{"compound": "CaMg3Zn", "space_group": "I4mm", "method": "SevenNet-0 (machine-learned potential)", "energy of formation [eV/atom]": -0.1}
{"compound": "Ca3AlO", "space_group": "Pm-3m", "system": "-1% uniaxial strain along [110]", "method": "AM05", "density of states within about 0.2 eV of the Fermi level [states/eV per atom]": 0.701}
{"compound": "ordered InP0.2Sb0.8", "space_group": "R3m, No. 160", "method": "r2SCAN meta-GGA", "energy of formation [eV/atom]": -0.2}
{"compound": "Sc2Ru3Ga", "space_group": "Cmmm", "method": "DFT (PBEsol)", "volume [Å³/atom]": 15}
{"compound": "Ba2 Fe1 O6 W1", "space_group": "Fm-3m, No. 225", "method": "r2SCAN meta-GGA", "volume [Å³/atom]": 13, "expt.": "volume = 13.46 Å³/atom (diffraction)"}
{"compound": "As2 Ba1 Ti1", "space_group": "P63/mmc, No. 194", "method": "PET-OMat-S (machine-learned potential)", "lowest optical phonon at the zone centre (negative if imaginary) [cm⁻¹]": 62.42}
{"compound": "zinc-blende BN", "system": "[110], [001] shear strain component = +4.5%", "method": "PBEsol on HSE06 bands+SOC", "electron mobility at 300 K (mean over directions) [cm²/(V s)]": 1076, "hole mobility at 300 K (mean over directions) [cm²/(V s)]": 515.1, "expt.": "unstrained BN (cubic, F-43m): electron mobility = 200 cm²/(V s) (300 K), hole mobility = 500 cm²/(V s) (300 K)"}
{"compound": "Cd1 Cs2 La2 S6 Zn1", "space_group": "Amm2, No. 38", "method": "PET-OMat-S+D3(BJ) (machine-learned potential)", "shear modulus (Hill average) [GPa]": 14.64, "Young's modulus (Hill average) [GPa]": 36.80, "Poisson's ratio (Hill average)": 0.257, "longitudinal speed of sound in a polycrystal [km/s]": 3.242, "transverse speed of sound in a polycrystal [km/s]": 1.854, "elastic Debye temperature [K]": 198.1}
{"compound": "Cd3 Hg1 S2 Te2", "space_group": "P3m1, No. 156", "method": "MACE-MPA-0 (machine-learned potential)", "bulk modulus [GPa]": 39}
{"compound": "Pd1 Rb2 S2", "space_group": "Immm, No. 71", "system": "-0.5% [100] uniaxial strain", "method": "PET-MAD-S 1.6 (machine-learned potential)", "volume [Å³/atom]": 26}
{"compound": "Pb3 Se1 Sn1 Te3", "space_group": "P4/mmm, No. 123", "method": "r2SCAN meta-GGA", "remark": "doubtful: the gap is so narrow that the bands may be crossed or inverted", "calculated band gap [eV]": 0.1}
{"compound": "Cd1 La2 O6 V1", "space_group": "R-3, No. 148", "method": "DFT (PBEsol)", "energy of formation [eV/atom]": -2.7}